{"formula": "triclinic Zr4Mo7TeO32", "sg": "P1", "case": "(011) surface", "xc": "r²SCAN", "surface energy [J/m2]": 0.58}
{"formula": "monoclinic Hg3TeSe2", "sg": "Cc", "xc": "HSE06+D3", "theoretical band gap [eV]": 0.00}
{"formula": "HfZr2Bi3", "sg": "Cmcm", "case": "(010) surface", "xc": "the study of adsorption in HSE06+D4 (starting from r2SCAN's structures)", "adsorption energy of H by HSE06+D4 [eV]": -1.11}
{"formula": "orthorhombic Sb(BF4)F4", "sg": "Cmcm", "xc": "DD-r2SCANH with spin-orbit coupling", "theoretical band gap [eV]": 11.36}
{"formula": "monoclinic AgBiW2O8 (silver bismuth tungstate)", "sg": "C2/m", "xc": "HSE", "static dielectric constant": 30.0}
{"formula": "Ni3Si", "sg": "Pm-3m", "xc": "RPA on RPBE's orbitals, for r2SCAN's lowest face", "surface energy by the RPA [J/m²]": 2.34}
{"formula": "tetragonal HgCd2", "sg": "I4/mmm", "xc": "r²SCAN", "density [g/cm³]": 10.32, "energy above competing phases [meV/atom]": -2, "cohesive energy [eV/atom]": 0.87, "states at Fermi level [per eV per atom]": 0.28}
{"formula": "cubic Nb6FeRh", "sg": "Pm-3", "xc": "r²SCAN", "density [g/cm³]": 8.82, "energy above competing phases [meV/atom]": 21, "cohesive energy [eV/atom]": 6.24, "states at Fermi level [per eV per atom]": 0.88}
{"formula": "monoclinic K4OsO4", "sg": "C2/m", "xc": "r²SCAN", "bulk modulus [GPa]": 34}
{"formula": "Be8PbSn7As12P4", "sg": "P1", "case": "(1-11) surface", "xc": "r²SCAN", "surface energy [J/m2]": 0.87}
{"formula": "tetragonal TaNb2Si2", "sg": "P4/mbm", "case": "(211) surface", "xc": "r²SCAN", "surface energy [J/m2]": 2.16}
{"formula": "orthorhombic Pd4InSb", "sg": "Pnma", "case": "(114) surface", "xc": "r²SCAN", "surface energy [J/m2]": 1.01}
{"formula": "monoclinic Li5Fe7O12", "sg": "C2", "xc": "r2SCAN+U", "formation energy [eV/atom]": -1.84}
{"formula": "orthorhombic SiTe (silicon monotelluride)", "sg": "Cmc21", "lab value": "SiTe (amorphous): optical gap 1.24 eV (mobility edge to mobility edge transition, pump-probe reflectivity)", "xc": "HSE", "theoretical band gap [eV]": 0.97}
{"formula": "orthorhombic GdTe3 (gadolinium tritelluride)", "sg": "Cmcm", "xc": "optB88-vdW", "volume [Å³/atom]": 31.1}
{"formula": "La3YO6", "sg": "R-3", "xc": "G0W0 with the Bethe-Salpeter equation (from r2SCAN)", "theoretical optical gap by G0W0 and the Bethe-Salpeter equation [eV]": 5.72, "energy of the lowest direct exciton by G0W0 and the Bethe-Salpeter equation [eV]": 5.74, "theoretical binding energy of the exciton that the optical gap counts [eV]": 0.41}
{"formula": "orthorhombic CaPb23O24", "sg": "Amm2", "case": "(011) surface", "xc": "r2SCAN+rVV10", "surface energy [J/m2]": 0.47}
{"formula": "monoclinic Ba5ScO6", "sg": "C2/m", "xc": "r²SCAN", "bulk modulus [GPa]": 84}
{"formula": "cubic magnesium germanide", "lab value": "formation enthalpy -103 kJ/mol (least negative of the published measurements)", "xc": "B3LYP", "formation energy [eV/atom]": -0.41}
{"formula": "Mn2TiO6", "sg": "P-31m", "xc": "r²SCAN", "shear modulus [GPa]": 137, "Young's modulus [GPa]": 348}
{"formula": "monoclinic In31TaS32", "sg": "Cm", "xc": "r²SCAN", "formation energy [eV/atom]": -0.67}
{"formula": "tetragonal Ti3Be2", "sg": "P4/mbm", "case": "(110) surface", "xc": "r²SCAN", "work function [eV]": 3.49}
{"formula": "orthorhombic SrAg6O4", "sg": "Pnna", "case": "(101) surface", "xc": "r²SCAN", "surface energy [J/m2]": 0.74}
{"formula": "Sr4FeO6", "sg": "C2/c", "case": "(010) surface", "xc": "r²SCAN", "adsorption energy of whole CH4 in r2SCAN [eV]": -0.16}
{"formula": "monoclinic Ca2Y3Te6", "sg": "C2/m", "xc": "r2SCAN+rVV10", "bulk modulus [GPa]": 42}
{"formula": "rhombohedral CaTiAs2", "sg": "R-3m", "xc": "r²SCAN", "volume [Å³/atom]": 21.2}
{"formula": "cubic TlPaO3", "sg": "Pm-3m", "xc": "r²SCAN", "bulk modulus [GPa]": 147}
{"formula": "rhombohedral (SF6)(SeF6)7", "sg": "R-3", "case": "(11-20) surface", "xc": "r2SCAN+rVV10", "surface energy [J/m2]": 0.12}
{"formula": "rhombohedral NaBiTe2", "sg": "R-3m", "xc": "HSE06+D3", "magnetic moment [μB/atom]": 0.00}
{"formula": "orthorhombic ScFe4Si2", "sg": "Pnnm", "case": "(110) surface", "xc": "r²SCAN", "surface energy [J/m2]": 2.12}
{"formula": "cubic Y8CrNi8Bi7", "sg": "F-43m", "xc": "r²SCAN", "volume [Å³/atom]": 22.3}
{"formula": "Na4CuO3", "sg": "Cc", "xc": "HSE", "formation energy [eV/atom]": -1.13}